* ZnGeO3 (C2/c, no. 15): r²SCAN Zn root mean square displacement (1D RMSD) at 298 K 0.088 angstrom, Ge root mean square displacement (1D RMSD) at 298 K 0.069 angstrom, O root mean square displacement (1D RMSD) at 298 K 0.084 angstrom
* SrGaSbO (P63mc): r²SCAN maximum squared thickness-shear coupling factor 4.8 %, largest effective transverse piezoelectric coefficient of a clamped film 0.33 C/m2, largest energy harvesting figure of merit e31,f²/ε 0.93 GPa
* Heusler Ru2TiGa (Fm-3m, no. 225): r²SCAN total e–ph coupling constant 0.49, partial λ of the lowest three phonon branches relative to λ_tot 33 %, superconducting critical temperature Tc 1.4 K, anisotropic Tc 1.9 K, McMillan superconducting critical temperature 1.6 K, Tc (Allen-Dynes) 1.6 K
* Cd2Ge2AsP3 (C2): r²SCAN conduction-band Fröhlich electron–phonon coupling constant 0.086, electron polaron stabilization energy 3.0 meV, electron polaron effective mass 0.082 m_0, valence-band Fröhlich constant 0.149, binding energy of the hole polaron 5.2 meV, mean longitudinal optical phonon energy 35 meV
* lithium formate monohydrate (CH3LiO3): r2SCAN+rVV10 and r2SCAN conduction-band Fröhlich electron–phonon coupling constant 5.08, electron polaron stabilization energy 439 meV, electron polaron effective mass 14 m_0, valence-band Fröhlich constant 9.30, mean longitudinal optical phonon energy 80 meV
* CrMoSe4 (P-6m2, no. 187): r2SCAN+rVV10 formation enthalpy -0.65 eV/atom
* SrCaAl2Si2N6 (P1, no. 1): r²SCAN ε∞ 4.48, ε_ion 7.57, refractive index 2.12, optical anisotropy Δn 0.062, reflectance R (hν < Eg) 0.128, electronic polarisability 18.5 Å³ per formula unit
* rutile RuO2: r²SCAN phonon band centre 406 cm^-1, equivalent Debye temperature for the first phonon frequency moment 778 K, largest phonon band gap 45 cm^-1, zero-point energy (ZPE) 75.4 meV atom⁻¹, constant-volume specific heat (Cv, 298 K) 0.406 J/(g K); vs experiment: Debye temperature 569 K (single crystal, calorimetric, T^3 term of specific heat)
* Ti5Sn3 (P6_3/mcm, no. 193), calculated at 300 K: r²SCAN frequency at 50% cumulative lattice thermal conductivity 68 cm^-1, frequency at 90% cumulative lattice thermal conductivity 178 cm^-1
* TaS2 (R-3m): r2SCAN+rVV10 (remark: without LO-TO splitting) highest-frequency Γ mode without LO–TO splitting 386 cm^-1; vs experiment: TaS2 (2H, P63/mmc): highest zone-centre phonon 400 cm⁻¹ (Raman spectroscopy)
* AgPb2Br5 (C2/c), holes: HSE06 + SOC (PF/τ)_max (300 K) 7.0 ×10¹⁰ W/(m K² s), (PF/τ)_max (600 K) 13 ×10¹⁰ W/(m K² s), (PF/τ)_max (900 K) 18 ×10¹⁰ W/(m K² s)
* GaSe2 (P-1, no. 2): r2SCAN + SOC (remark: The undoped crystal's own electrons and holes change the coefficient by 10 μV/K or more up to 10¹⁸ per cm³ at 600 K and up to 10¹⁹ at 900 K, and the second set's often at heavier doping and lower temperature too. Those values, of which some even have their sign reversed, hang on the gap, and on giving electrons and holes the same relaxation time. r2SCAN usually makes a gap too narrow. HSE06 gives these bands a gap of 1.34 eV) Seebeck coefficient S (undoped, DOS scattering, 600 K) -614 uV/K, Seebeck coefficient S (undoped, DOS scattering, 900 K) -410 uV/K